Computed values

formula & symmetry & system & measured & theory & remark & result \\
\hline
radium rhodium germanide RaRh$_{4}$Ge$_{3}$ & P4/mmm, #123 & - & - & DFT-r2SCAN & - & density 9.06 g/cm³; energy above competing phases 30 meV/atom; cohesive energy 4.97 eV/atom; states at Fermi level 0.34 per eV per atom \\
lithium metaborate & I$\bar{4}$2d, #122 & - & LiBO2 (P21/c): optical gap 7.56 eV (vacuum-UV transmission cutoff) & DFT-HSE06 & - & calculated least direct gap 9.26 eV \\
ordered Hf0.5Zr0.5TeO4 & No. 4 & - & - & DFT-HSE06 & - & calculated band gap 4.8 eV \\
Cd4STe3 on GaSb at +0% strain, cation first & - & - & - & VASP (PBE) & positive if it keeps its carrier in the second material & valence band offset 0.918 eV; conduction band offset -0.418 eV \\
beryllium silicon nitride & Pna2$_{1}$, #33 & - & - & DFT-r2SCAN & - & calculated least direct gap 6.13 eV \\
germanium alloyed with 50% silicon and grown at 650 °C with 10^20 gallium atoms per cubic centimeter & - & - & - & our DFT code (r²SCAN) & in holes, at the solubility limit & log10 of the doping limit per cm³ 20.42 \\
Sr4Al6O12Te & I-43m & - & - & DFT-r2SCAN & - & formation energy -3.2 eV per atom \\
strained W–4Os (glide component −1%) & - & - & - & VASP (PBE) with frozen cores & - & shear modulus 156 GPa; tetragonal shear modulus C′ 163 GPa; Peierls stress 0.697 GPa \\
bismuth thiochloride & R$\bar{3}$m, #166 & - & BiSCl (Pnma): volume 25.33 Å³/atom (diffraction) & r²SCAN+rVV10 & - & volume 26 Å³ per atom \\
Rb-Au-Sn compound RbAu$_{4}$Sn$_{5}$ & I$\bar{4}$, #82 & (130) facet & - & DFT-r2SCAN & - & surface energy 0.4 J/m² \\
copper zirconium sulfide Cu$_{4}$ZrS$_{4}$ & P$\bar{4}$2m, #111 & - & - & HSE06+D3 & - & calculated band gap 2.2 eV \\
HO–Si–NH–Si(NH)–NH$_{2}$ dimer configuration (strain = −1%) & - & - & - & VASP (PBE, initial state) & - & O 1s shift -0.47 eV; Si 2p shift of the right atom 0.59 eV \\
titanium tin fluoride TiSnF$_{6}$ & R$\bar{3}$, #148 & - & - & r²SCAN+rVV10 & - & density 3.96 g/cm³; energy above competing phases 40 meV/atom; cohesive energy 4.91 eV/atom \\
boron-doped silicon grown at 700 °C with a dopant concentration of 10^18.5 cm⁻³ & - & - & - & VASP (PBEsol) & - & log10 of the holes per cm³ 18.50; acceptor level 0.0263 eV; supersaturation -0.137 eV \\
ScCl3 & R-3 & - & formation enthalpy -225.44 kcal/mol (298 K, solution calorimetry) & optB86b-vdW & - & formation energy -2.4 eV per atom \\
Ra3BiBO3 & R3m & (11-20) surface & - & r²SCAN+rVV10 & - & surface energy 0.8 J/m² \\
Cu: the Cu(100) surface with 1 Cu and 2 Si added, structure 9b3afb & - & - & - & DFT-r2SCAN & - & energy from the start -0.30 eV \\
diamond (C) with 10^20 cm⁻³ of boron incorporated during growth at 1700 °C & - & - & - & VASP (PBEsol with hybrid band edges) & - & log10 of the holes per cm³ 18.22; log10 of the solubility per cm³ 19.76; supersaturation 0.165 eV \\
Si: silicon with 1 Na added and 3 Si removed, in charge state −1, structure c7d139 & - & - & - & our DFT code (PBEsol) & - & energy from the start 0.01 eV \\
HfO2: monoclinic HfO2 with 1 Al and 1 H added, and 1 Hf and 2 O removed, structure 96b598 & - & - & - & our DFT code (PBEsol) & - & energy from the start -3.12 eV \\
SnGe$_{2}$S$_{6}$ & Ccce, #68 & - & - & vdW-DF3-opt2 & - & volume 23 Å³ per atom \\
InTiSeBr$_{5}$ & P2, #3 & - & - & r²SCAN+rVV10 & - & formation energy -1.1 eV per atom \\
CsRh2Pb2 & I4/mmm & (001) surface & - & DFT-PBE & - & work function 1.3 eV \\
3C-carborundum & - & Sc$_{\mathrm{Si}}$ center & - & the study of a defect (r²SCAN, against HSE06's band edges, with one trapped carrier's self-interaction removed) & - & defect's formation energy in mid-gap, under the growth that favours it 3.36 eV; peak of the defect's emission 1.12 eV; defect's classical barrier to capture 0.83 eV \\
Er-Ni-Bi compound Er$_{2}$NiBi$_{2}$ & R3m, #160 & - & - & DFT-PBEsol & - & volume 25 Å³ per atom \\
silver copper zinc bromide AgCuZnBr$_{4}$ & Pc, #7 & - & - & DFT-PBEsol & - & formation energy -0.5 eV per atom \\
Th-Hg compound Th$_{2}$Hg & I4/mcm, #140 & (101) facet & - & DFT-PBE & - & surface energy 1.1 J/m² \\
sodium indium oxide Na$_{5}$InO$_{4}$ & Pmmn, #59 & - & - & DFT-r2SCAN & - & density 3.21 g/cm³; energy above competing phases 6 meV/atom; cohesive energy 3.48 eV/atom \\
TiC metal gate on 1.8 nm of HfO$_{2}$ over a 0.7 nm SiO$_{2}$ interfacial layer (3 N introduced into the oxygen plane, 4 Al into the contact plane, 2 B into the second plane) & - & - & - & Tsu-Esaki tunnelling with the PBEsol/HSE06 barrier and PBEsol band mass & - & log10 of the gate leakage -3.49 A/cm² \\
hafnium vanadium carbide HfV$_{2}$C & P4/nmm, #129 & - & - & r²SCAN+rVV10 & - & density 9.04 g/cm³; energy above competing phases 59 meV/atom; cohesive energy 6.57 eV/atom; states at Fermi level 0.74 per eV per atom \\
rubidium lithium oxide RbLiO & Cmce, #64 & - & - & DFT-HSE06 & - & calculated band gap 4.0 eV \\
B1 rubidium chloride & - & - & density 2.76 g/cm³ (cubic, 298 K), cohesive energy 639 kJ/mol, or 3.31 eV per atom (heats of formation) & r²SCAN+rVV10 & - & density 2.86 g/cm³; energy above competing phases -352 meV/atom; cohesive energy 3.35 eV/atom \\